Simulation summary

We ran r²SCAN+D3(BJ)-ATM on Al4B4N4As3P in #187 (+4.5% biaxial strain in the (0001) plane) (remark: without LO-TO splitting) and found that its highest-frequency Γ mode without LO–TO splitting is 858 cm-1.

We ran PBEsol on ordered In0.5Al0.5N in #156 (+2.25% uniaxial strain along [1-100]) (remark: without LO-TO splitting) and found that its highest-frequency Γ mode without LO–TO splitting is 699 cm-1.

We ran PBEsol on alpha-quartz silica in #154 (+2.4% uniaxial strain along [0001], other dimensions held) (remark: without LO-TO splitting) and found that its highest-frequency Γ mode without LO–TO splitting is 1148 cm-1. Measurements on unstrained SiO2 (P3221) find a highest zone-centre phonon of 1157 cm⁻¹ (1.5 K, infrared reflectivity fit).

We ran PET-OMAD-S+D3(BJ) (machine-learned potential) on AlLiCl2Br2 in #8 (remark: without LO-TO splitting) and found that its highest-frequency Γ mode without LO–TO splitting is 418 cm-1.

We ran SevenNet-0+D3(BJ) (machine-learned potential) on V4Li2O11 in #12 (remark: without LO-TO splitting) and found that its highest-frequency Γ mode without LO–TO splitting is 1023 cm-1.

When defect chalcopyrite HgGa2Se4 in I-4 (-0.75% uniaxial strain along [001]) is calculated with PBEsol (remark: without LO-TO splitting), the highest-frequency Γ mode without LO–TO splitting is 254 cm-1.

We ran PET-MAD-S 1.6+D3(BJ) (machine-learned potential) on ordered Mo0.5W0.5S2 in #187 (+2% biaxial strain in the (0001) plane, other dimensions held) (remark: without LO-TO splitting) and found that its highest-frequency Γ mode without LO–TO splitting is 429 cm-1.

We ran PET-OMat-S (machine-learned potential) on MoKO4 in #88 (remark: without LO-TO splitting) and found that its highest-frequency Γ mode without LO–TO splitting is 799 cm-1.

We ran PET-MAD-S 1.6 (machine-learned potential) on Re3Al in #225 (remark: without LO-TO splitting) and found that its highest-frequency Γ mode without LO–TO splitting is 315 cm-1.

We ran PET-OMat-S+D3(BJ) (machine-learned potential) on TiSn2SSe5 in P3m1 (remark: without LO-TO splitting) and found that its highest-frequency Γ mode without LO–TO splitting is 321 cm-1.

We ran PBE on gadolinium orthogallate in #161 (remark: without LO-TO splitting) and found that its highest-frequency Γ mode without LO–TO splitting is 647 cm-1.

When Hf2PbCaO6 in #25 is calculated with MACE-MPA-0 (machine-learned potential) (remark: without LO-TO splitting), the highest-frequency Γ mode without LO–TO splitting is 755 cm-1.

We ran PET-OMat-S (machine-learned potential) on Ni4Pt in #166 (remark: without LO-TO splitting) and found that its highest-frequency Γ mode without LO–TO splitting is 283 cm-1.

When trigonal tellurium in #152 is calculated with r2SCAN (remark: doubtful: it relaxed to a cell whose proportions differ from the given one's by over 8%; without LO-TO splitting), the highest-frequency Γ mode without LO–TO splitting is 142 cm-1. Experiment gives Te (P3121) a highest zone-centre phonon of 141.2 cm⁻¹ (powder, Raman).

We ran MACE-MPA-0 (machine-learned potential) on W2Ta in #69 (+2.4% biaxial strain in the (001) plane, other dimensions held) (remark: without LO-TO splitting) and found that its highest-frequency Γ mode without LO–TO splitting is 164 cm-1.

When Al4NAs2Sb in #25 is calculated with PET-OMAD-S (machine-learned potential) (remark: without LO-TO splitting), the highest-frequency Γ mode without LO–TO splitting is 444 cm-1.

We ran MACE-MPA-0 (machine-learned potential) on a 2D slab of manganese(II) iodide (remark: without LO-TO splitting) and found that its highest-frequency Γ mode without LO–TO splitting is 185 cm-1.

We ran PBEsol on A15 SnZr3 (remark: without LO-TO splitting) and found that its highest-frequency Γ mode without LO–TO splitting is 230 cm-1.

We ran rev-vdW-DF2 on W2SSeTe2 in #156 (remark: without LO-TO splitting) and found that its highest-frequency Γ mode without LO–TO splitting is 382 cm-1.

We ran MACE-MPA-0 (machine-learned potential) on Fe3Mn in #10 (remark: without LO-TO splitting) and found that its highest-frequency Γ mode without LO–TO splitting is 227 cm-1.

When HfZrTi2O8 in Pmm2 (+2.4% uniaxial strain along [001]) is calculated with MACE-MPA-0+D3(BJ) (machine-learned potential) (remark: without LO-TO splitting), the highest-frequency Γ mode without LO–TO splitting is 643 cm-1.

We ran PET-OMat-S (machine-learned potential) on BiSnCuAg in #25 (remark: without LO-TO splitting) and found that its highest-frequency Γ mode without LO–TO splitting is 196 cm-1.

We ran PBE+D3(BJ) on 2H-gallium(II) sulfide (remark: without LO-TO splitting) and found that its highest-frequency Γ mode without LO–TO splitting is 369 cm-1. Measurements on GaS (P63/mmc) find a highest zone-centre phonon of 360 cm⁻¹ (hexagonal layered, 300 K, Raman spectroscopy).

We ran PBEsol on ordered Hf0.75Zr0.25O2 in #111 (remark: without LO-TO splitting) and found that its highest-frequency Γ mode without LO–TO splitting is 718 cm-1.